First-principles data

CuCsSe$_4$ [P2$_1$2$_1$2$_1$]; r2SCAN+rVV10; formation energy per atom: -0.51 eV atom⁻¹
LaGeSbO$_6$ [P312]; DFT-r2SCAN; ε$_{inf}$: 3.69; lowest optical phonon frequency at Γ: 120 cm^-1; highest Γ-point phonon frequency including LO–TO splitting: 721 cm^-1
Ti$_3$ZnN$_2$ [P6$_3$/mmc]; DFT-r2SCAN; shear modulus μ: 118 GPa; elastic modulus: 288 GPa
TiW8 [I4/mmm]; DFT-r2SCAN; cell volume per atom: 15.8 A^3/atom
Na$_2$W$_2$O$_7$ (sodium ditungstate) [Cmc2$_1$], (010) slab; DFT-r2SCAN; surface energy per unit area: 0.24 J m⁻²
Pt$_5$Ca$_6$ [C2/m], (001) slab; DFT-r2SCAN; surface energy per unit area: 0.76 J m⁻²
As2O3 [P21], scheme: MBD-FI, parts: layers; HSE06 without dispersion (on r2SCAN+D4's structures); exfoliation energy per unit area from dispersion-uncorrected HSE06: -0.6 meV/Å²
Al$_{16}$YSr$_7$Si$_{16}$O$_{64}$ [P$\bar{3}$]; DFT-r2SCAN; formation energy per atom: -3.23 eV atom⁻¹
Ra2Ru3O8 [C2/m]; DFT-r2SCAN; formation energy per atom: -1.72 eV atom⁻¹
Fe3AlSi2 [P4/mmm], (110) surface, no spin; DFT-PBEsol; surface energy per unit area: 2.48 J m⁻²
Bi$_2$MnTe$_4$ (manganese bismuth telluride) [R$\bar{3}$m]; rev-vdW-DF2; maximum local moment m$_{max}$: 4.21 μB; saturation magnetization: 0.00 T; energy change from FM to the most stable non-FM ordering: -21 meV per magnetic atom [lab value: ordered moment = 4.04 μB (for Mn, 10 K, neutron powder diffraction)]
cubic pyrochlore yttrium pyrogermanate; DFT-r2SCAN; computed electronic band gap: 4.03 eV